* Ni3LiNa2O6 (P-1, No. 2), biaxial ε∥ = -1.5%, (010) plane: PBEsol density of states within about 0.4 eV of the Fermi level 0.365 states/eV per atom, spin polarisation near the Fermi level 77.37 %, largest spin moment on one atom 0.751 μB, energy relative to the unstrained cell 2.937 meV/atom, mean in-plane stress, positive in tension -3.312 GPa
* CuAl2 (I4/mmm, No. 139), +2% uniaxial deformation along [100]: PET-MAD-S 1.6 (machine-learned potential) volume 14.2 Å³/atom; vs experimental value: unstrained CuAl2 (I4/mcm): volume = 14.96 Å³/atom (diffraction)
* Mg2CdZn2O5 (R3m), +3% uniaxial strain along [0001], other dimensions held: r2SCAN mean distance to the nearest neighbour 2.008 Å, shortest distance from O to its first shell of neighbours 1.972 Å, longest distance from O to its first shell of neighbours 2.249 Å
* Al3GaO6 (R-3, No. 148), R-3 ordered phase, 12% dissimilar pairs: revTPSS (remark: doubtful: it includes the strain energy of another functional's geometry) formation energy -2.79 eV/atom
* WS2 (P6_3/mmc, No. 194), biaxial ε∥ = +1%, (0001) plane: PBE+D3(BJ) lowest optical phonon at the zone centre (negative if imaginary) 28.49 cm⁻¹, mean electronic relative permittivity 11.74; vs experimental value: unstrained WS2 (3R, R3m): electronic permittivity = 6.8 (along c, 77 K, derived from reflectance at 0.83 um, liquid-nitrogen temperature)
* AlP (P6_3/mmc, No. 194): LDA calculated smallest direct gap 0.930 eV; vs experimental value: AlP (zincblende, F-43m): smallest direct gap = 3.62 eV (300 K, excitonic gap, photoluminescence)
* CdYCsSe3 (Cmcm, No. 63), biaxial ε∥ = +1%, (010) plane: HSE06@PBE calculated band gap 2.95 eV; vs experimental value: CdYCsSe3 (Cmcm): optical gap = 2.54 eV (for light along the 11.1 Å axis, at an unstated temperature, by optical absorption, on a single crystal)
* ZnO, free-standing 2D crystal, lattice fixed to that of NiO: PBEsol ionization energy 2.89 eV
* Sn3SiO8 (R-3, No. 148), +3% uniaxial deformation along [11-20]: vdW-DF-cx volume 10.6 Å³/atom
* hcp Ru: revPBE+SOC density of states within about 0.2 eV of the Fermi level 0.792 states/eV per atom, mean Fermi velocity 6.977 10⁵ m/s
* ZnK2C2O6 (R-3m, No. 166): MACE-MPA-0 (machine-learned potential) (remark: without LO-TO splitting) highest zone-center phonon frequency 1329 cm-1
* Pd3CoSi4 (Pm, No. 6): PET-OMat-S (machine-learned potential) shear modulus (Hill average) 60.16 GPa, Young's modulus (Hill average) 159.7 GPa, Poisson's ratio (Hill average) 0.327, longitudinal speed of sound in a polycrystal 5.708 km/s, transverse speed of sound in a polycrystal 2.895 km/s, elastic Debye temperature 399.1 K
* SbGa4AlN6 (P3m1): PBE (remark: doubtful) density of states within about 0.4 eV of the Fermi level 0.217 states/eV per atom
* LiRhPtBi (F-43m): PBEsol lattice constant a 6.391 Å, density 13.08 g/cm³, mean distance to the nearest neighbour 2.767 Å, shortest distance from Li to its first shell of neighbours 2.767 Å, longest distance from Li to its first shell of neighbours 2.767 Å
* PbTiSr2O6 (Fm-3m, No. 225), lattice fixed to that of Ba2TiPbO6: r2SCAN0 calculated band gap 3.59 eV
* ZnHgSeTe (R3m, No. 160): PBEsol (remark: without LO-TO splitting) highest zone-center phonon frequency 174 cm-1
* GaInSe2, free-standing 2D crystal, biaxial strain ε∥ = +1.5%: r2SCAN (remark: doubtful) electron affinity 4.54 eV
* Zn3Cd2S4Se (R3m, No. 160), biaxial ε∥ = -2.4%, (0001) plane: PBEsol hole mass (harmonic mean over directions) 0.323 m_e, energy relative to the unstrained cell 10.05 meV/atom, mean in-plane stress, positive in tension -2.941 GPa
* GeZrO3 (Amm2, No. 38): PBE density 4.838 g/cm³, mean distance to the nearest neighbour 1.956 Å, lattice constant a 4.041 Å, lattice constant b 5.838 Å, lattice constant c 6.165 Å, mean distance from the Ge site to its 5 nearest neighbours 2.368 Å
* Al5GaP3As3 (P3m1, No. 156), at a pressure of 4 GPa: r2SCAN volume 20.7 Å³/atom
* ZnSnS2 (P-6m2), at 1.5 GPa: rev-vdW-DF2 lattice constant a 3.808 Å, lattice constant c 16.43 Å, density 3.997 g/cm³, mean distance to the nearest neighbour 2.426 Å, shortest distance from Zn to its first shell of neighbours 2.226 Å, longest distance from Zn to its first shell of neighbours 2.226 Å
* β-SiBr4, +1.5% uniaxial deformation along [001]: LDA calculated band gap 3.81 eV
* MnPS3 (C2/m, No. 12), shear strain of +5.4% between the [010] and [100] directions: LDA net magnetic moment 0.00 μB/atom
* Co3Mn (P-6m2, No. 187): PBEsol (remark: doubtful) net magnetic moment 0.62 μB/atom; vs experimental value: Co0.75Mn0.25 (alloy, Fm-3m): saturation moment per atom = 0.5 μB (magnetisation)